Calculated properties

* rhombohedral CdIn$_4$P$_4$Se(11$\bar{2}$0) surface (R3m), film 6.3 angstroms in thickness: HSE12 computed band gap 1.58 eV
* monoclinic Br$_4$F$_2$OsRb$_2$ (C2/m), vanadium replacing Os, 1 out of 4: r2SCAN+D3(BJ)-ATM computed widest gap near the Fermi level 0.670 eV, computed gap between filled and empty levels 0.247 eV
* rhombohedral Ag$_3$AuSe$_2$(10$\bar{1}$0) surface (R32), film 4.2 angstroms in thickness: HSE06 computed smallest direct gap 2.219 eV [expt.: bulk Ag3AuSe2 (I4132): band gap = 0.9 eV (powder, diffuse reflectance)]
* TaPtSSe3 (P3m1), neutral Se vacancy (site 3 of 3), 24-atom cell, from the pure elements: rev-vdW-DF2 (remark: doubtful: it includes the strain energy of another functional's geometry) formation energy 1.66 eV
* orthorhombic Cd$_3$Te$_4$Zn (Pmc2$_1$), neutral missing Te atom (site 4 of 4), supercell size: 32 atoms: r²SCAN mean outward shift of the defect site's first shell of neighbours -0.223 Å, largest shift of a host atom 1.527 Å
* monoclinic Al$_4$N$_8$Sc$_3$Y (Cm), neutral interstitial O, supercell size: 48 atoms: r2SCAN+D3(BJ) computed widest gap near the Fermi level 1.672 eV, computed gap between filled and empty levels 1.672 eV
* BaAg2Ga3 (P6/mmm): PBEsol elastic constant C33 133.8 GPa, elastic constant C44 37.90 GPa, Poisson's ratio (Hill average) 0.290, longitudinal speed of sound in a polycrystal 3.814 km/s, transverse speed of sound in a polycrystal 2.073 km/s, elastic Debye temperature 250.5 K
* orthorhombic PtSrZn (Pnma): AM05 formation energy -0.61 eV per atom
* trigonal Pt$_5$Se$_8$Te$_2$ (P3m1), I replacing Se (site 2 of 8), 1 out of 32: r2SCAN+D3(BJ) density of states within about 0.4 eV of the Fermi level 0.325 states/eV per atom
* tetragonal Ge$_2$MnSc$_2$ (P4/mbm): PET-OMat-S (machine-learned potential) (remark: not the ground state) bulk modulus 84 GPa
* tetragonal CuNiRhTa(100) surface (I$\bar{4}$m2), film 7.6 angstroms in thickness: LDA density of states within about 0.2 eV of the Fermi level 0.865 states/eV per atom
* In2PAs (Cm), neutral As vacancy (site 3 of 4), 32-atom cell: HSE06 computed widest gap near the Fermi level 0.593 eV, computed gap between filled and empty levels 0.000 eV